Simulation summary

We ran GGA-PBEsol on La₄Mn₃NiSi₄ (Pmm2, orthorhombic) and found that its theoretical energy gap is 0.00 eV.

We ran PET-OMat-S+D3(BJ) (machine-learned potential) on wurtzite InAs and found that its cell volume per atom is 28.6 Å³ per atom. In experiments on InAs (F-43m), the volume is 27.79 Å³/atom (diffraction).

We ran HSE06@PBE on Ga3AlP4 (Pmm2) and found that its theoretical energy gap is 2.26 eV.

We ran GGA-PBEsol on LiSbS2 (P4/mmm) and found that its cell volume per atom is 19.4 Å³ per atom.

When Tl₂CoAlF₇ (Imma, orthorhombic) is calculated with PBE+U, the ΔEf is -2.80 eV/atom.

When cubic Laves phase ZrMn₂ (no spin) is calculated with AM05 (remark: doubtful: it includes the strain energy of another functional's geometry), the energy relative to the FM-initialized state is 17.56 meV per Mn atom.

When a nanosheet of WSeTe (+1% biaxial strain in its plane) is calculated with r²SCAN+D3(BJ), the softest optical mode frequency at q = 0 (negative if unstable) is 141.0 cm⁻¹.

We ran DFT-LDA on ferroselite (FeSe₂) and found that its cell volume per atom is 15.5 Å³ per atom. Experimentally, it has a volume of 16.48 Å³/atom (50 K, diffraction).

When Ni₄GeSi₃ (P2₁, monoclinic) is calculated with r²SCAN, the cell volume per atom is 12.2 Å³ per atom.

We ran GGA-PBEsol on MgCd₅Se₃Te₃ (P3m1, trigonal) (+1% uniaxial strain along [0001], other dimensions held) and found that its nearest-neighbor distance averaged over all atoms is 2.705 Å, its minimum distance from Se to its nearest neighbors is 2.641 Å and its first-shell Se bond distance (max.) is 2.689 Å.

When dhcp Au is calculated with GGA-PBEsol, the N(E) within ~0.2 eV of EF is 0.295 states/eV per atom.

We ran GGA-PBEsol on MgZn₂O₃ (Cmc2₁, orthorhombic) (+3% biaxial strain in the (001) plane, other dimensions held) and found that its theoretical energy gap is 1.38 eV. Measurements on MgZn2O3 (alloy, P63mc) find a band gap of 3.99 eV (film, optical transmission).